r2SCAN gives SrCa4Ag2 [P2_1/m] a formation energy of -0.16 eV per atom. HSE06 gives Sc4TiN5 [I4/mmm] (remark: doubtful: it includes the strain energy of another functional's geometry) a formation energy of -2.03 eV per atom. SG4 predicts that Zr2TiRh3 [Immm] (remark: doubtful: it includes the strain energy of another functional's geometry) has a formation energy of -0.79 eV per atom. rev-vdW-DF2 predicts that ordered Zr0.5Ti0.5Se3 [P-1] has a formation energy of -0.97 eV per atom. LDA gives AuSn5P4 [I4/mmm] (remark: doubtful: it includes the strain energy of another functional's geometry) a formation energy of -0.05 eV per atom. MACE-MPA-0 (machine-learned potential) gives Y3PtGa3Sn2 [P-62m] a formation energy of -0.76 eV per atom. r2SCAN gives Cu10Zn8InSn [I4/mmm] a formation energy of -0.04 eV per atom. PET-OMAD-S (machine-learned potential) predicts that RbSnInCl6 [P312] has a formation energy of -1.32 eV per atom. LDA predicts that Ca2Li8As3P [Pm] (remark: doubtful: it includes the strain energy of another functional's geometry) has a formation energy of -0.93 eV per atom. r2SCAN+rVV10 gives PdSeO3 [P21/m] a formation energy of -0.74 eV per atom. PBEsol predicts that MoPtNi2 [I4/mmm] has a formation energy of -0.16 eV per atom. r2SCAN+rVV10 gives RhPt2Cu8 [C2/m] (remark: doubtful: it includes the strain energy of another functional's geometry) a formation energy of -0.06 eV per atom. r2SCAN predicts that La3Ga4 [Immm] has a formation energy of -0.75 eV per atom. PBEsol predicts that Mg8SbAs3N2 [Amm2] has a formation energy of -0.59 eV per atom. PBEsol predicts that ScRh2Pt [P4/mmm] has a formation energy of -0.77 eV per atom. rVV10 predicts that ordered W0.4Mo0.6S1.8Se0.2 [Cm] has a formation energy of -0.90 eV per atom. r2SCAN gives ordered In1.5Ga0.5S3 [P1] a formation energy of -0.75 eV per atom. PBEsol predicts that Y3PdAl5 [P-62m] has a formation energy of -0.68 eV per atom. HSE06+D3(BJ) gives NbMo3S8 [Cm] (remark: doubtful: it includes the strain energy of another functional's geometry) a formation energy of -1.10 eV per atom. PBEsol predicts that SnSi7GeC [Cm] has a formation energy of 0.18 eV per atom. PET-OMat-S (machine-learned potential) gives ordered ZnSiP1.5Sb0.5 [C2] a formation energy of -0.19 eV per atom. PBEsol predicts that CaRu2S5O [Cm] has a formation energy of -0.77 eV per atom. vdW-DF-cx gives FeCo7Pd4 [P3m1] (remark: doubtful: it includes the strain energy of another functional's geometry) a formation energy of 0.10 eV per atom. WC predicts that MoPt4 [I4/mmm] (remark: doubtful: it includes the strain energy of another functional's geometry) has a formation energy of -0.21 eV per atom. PBEsol gives BaRhSbO6 [P312] a formation energy of -1.56 eV per atom. MACE-MPA-0 (machine-learned potential) predicts that ordered Hf0.5Zr0.5Ga [I-4m2] has a formation energy of -0.59 eV per atom. PBEsol gives Cu3Nb2O8 [P-1] (remark: not the ground state) a formation energy of -1.67 eV per atom. MACE-MPA-0 (machine-learned potential) predicts that Ca3Ni7SiGe [R3m] has a formation energy of -0.37 eV per atom. HSE06 gives MoRh4 [I4/m] (remark: doubtful: it includes the strain energy of another functional's geometry) a formation energy of -0.17 eV per atom. r2SCAN gives Al4Co4Ni4CuAg3 [Immm] (remark: doubtful: it includes the strain energy of another functional's geometry) a formation energy of -0.05 eV per atom. LDA predicts that γ-Ni2SiO4 (remark: doubtful: it includes the strain energy of another functional's geometry) has a formation energy of -1.69 eV per atom. As measured, it has a formation enthalpy of -1390 kJ/mol (powder, 298.15 K). PBEsol predicts that Cr3Au5 [Cmmm] (remark: not the ground state) has a formation energy of 0.25 eV per atom.